DFT results

Within evGW@r2SCAN, SiGeC$_2$ (P$\bar{4}$m2) is found to have a computed band gap E$_g$ of 2.22 eV.

Within HSE, the (101) face of Ti$_2$Rh$_4$Ni$_2$B (titanium rhodium nickel boride) (I4/mmm) (13.2 Å thick) is found to have a computed band gap E$_g$ of 0.00 eV.

Ge6SiC (R3m) was studied in HISS, where its computed band gap E$_g$ equals 0.00 eV.

Within HSE, a (100)-oriented intermetallic TaNb$_2$Ru$_5$ surface (Pbam) (10.8 Å thick) is found to have a computed band gap E$_g$ of 0.00 eV.

The (001) face of LaTaO$_4$ (lanthanum tantalum oxide) (I4$_1$/a) (8.6 Å thick) was studied in HSE, where its computed band gap E$_g$ equals 5.82 eV.

The (100) face of Ti$_2$WSi$_2$ (titanium tungsten silicide) (P4/mbm) (9.7 Å thick) was studied in r2SCAN+SOC, where its computed band gap E$_g$ equals 0.00 eV.

Within vdW-DF3-opt1, intermetallic NbRhPtCu (I$\bar{4}$m2) is found to have a computed band gap E$_g$ of 0.00 eV.

Within HSEsol, a (001)-oriented SrPo surface (Fm$\bar{3}$m) (10.1 Å thick) is found to have a computed band gap E$_g$ of 2.43 eV.

Ti2Pd2GaBi (I-42d) was studied in HSE03, where its computed band gap E$_g$ equals 0.56 eV.

The (001) surface of RuAl2 (I4/mmm) (12.6 Å film) was studied in mTASK, where its computed band gap E$_g$ equals 0.00 eV. Experiment gives bulk RuAl2 (Fddd) a band gap of 0.3 eV (polycrystal, 95% dense, Arrhenius fit of resistivity above 500 K).

Within HISS, the (010) face of Na$_5$InO$_4$ (sodium indium oxide) (Pmmn) (15.2 Å thick) is found to have a computed band gap E$_g$ of 3.37 eV.

Within HSE, Al2Mo5 (R-3m) is found to have a computed band gap E$_g$ of 0.00 eV.

Within MS-PBEl, HfTi2Se (Cmcm) is found to have a computed band gap E$_g$ of 0.00 eV.

Within rev-vdW-DF2, a two-dimensional (2D) nanosheet of InGaS$_3$ (indium gallium sulfide) (Cmc2$_1$) (2L) is found to have a computed band gap E$_g$ of 1.76 eV. When bulk InGaS3 (P61) is measured, the band gap is 2.73 eV (imaging spectroscopic ellipsometry).

Within r2SCAN+D3(BJ)-ATM, a sheet of GeAsSe (C2/m) (2 layers) is found to have a computed band gap E$_g$ of 0.80 eV.

intermetallic La$_2$Au$_2$Ga (P4/mbm) was studied in HSE, where its computed band gap E$_g$ equals 0.00 eV.

Within HISS, the (10$\bar{1}$0) face of Cd$_2$ZnSe$_3$ (cadmium zinc selenide) (P31m) (6.3 Å thick) is found to have a computed band gap E$_g$ of 3.23 eV. Experimentally, bulk Cd2ZnSe3 (alloy, P63mc) has a band gap of 1.99 eV (295 K, photoluminescence).

The (11$\bar{2}$0) face of TaW$_2$MoN$_4$ (tantalum tungsten molybdenum nitride) (P$\bar{6}$m2) (7.1 Å thick) was studied in HSE, where its computed band gap E$_g$ equals 0.00 eV.

Within rev-vdW-DF2, orthorhombic PdS$_2$ is found to have a computed band gap E$_g$ of 0.00 eV. As measured, it has a band gap of 0.7 eV.

a (100)-oriented Sc$_2$SbSe surface (Pnma) (13.5 Å thick) was studied in HSE, where its computed band gap E$_g$ equals 0.00 eV.

A film, in (110) orientation, of intermetallic OsAl (approximately 11 Å thick) was studied in GGA-PBEsol, where its computed band gap E$_g$ equals 0.00 eV.

Within HSE, Ba$_2$CaAl$_2$P$_4$ (barium calcium aluminum phosphide) (C2/m) is found to have a computed band gap E$_g$ of 1.07 eV.

A (100) film of SrPdAuAs2 (about 9 Å thick (on the ordered crystal's own axes), with Cd for the outermost Au) was studied in r²SCAN, where its computed band gap E$_g$ equals 0.00 eV.

Within TASK, BaSr$_7$Pb$_2$Te$_{10}$ (barium strontium lead telluride) (Amm2) is found to have a computed band gap E$_g$ of 2.29 eV.

Within HSE03, the (100) face of Ga$_2$Al$_3$P$_5$ (gallium aluminum phosphide) (C2) (17.3 Å thick) is found to have a computed band gap E$_g$ of 1.05 eV.

BiAlB$_2$O$_6$ (C2) was studied in GW (G₀W₀@PBEsol), where its computed band gap E$_g$ equals 6.26 eV.

a (110)-oriented intermetallic Co$_4$Pt surface (I4/m) (12.0 Å thick) was studied in GGA-PBEsol, where its computed band gap E$_g$ equals 0.00 eV.

A film, in (101) orientation, of intermetallic Mg$_2$HfZn$_3$ (≈12-Å-thick layer, film plane {310} in the underlying cubic frame, outermost Mg exchanged for Ca) was studied in r²SCAN, where its computed band gap E$_g$ equals 0.00 eV.

TlMnCl$_3$ (thallium manganese chloride) (Pnma) was studied in r²SCAN, where its computed band gap E$_g$ equals 2.68 eV.

NbCoGe (niobium cobalt germanide) (F$\bar{4}$3m) was studied in HSE, where its computed band gap E$_g$ equals 1.65 eV.

Within r2SCAN+D3(BJ), a two-dimensional (2D) nanosheet of GaCl (gallium chloride) (C2/m) (4L) is found to have a computed band gap E$_g$ of 0.87 eV.

Within HSE, the (100) face of AgCuIn$_2$Te$_4$ (silver copper indium telluride) (I$\bar{4}$2m) (15.8 Å thick) is found to have a computed band gap E$_g$ of 0.81 eV.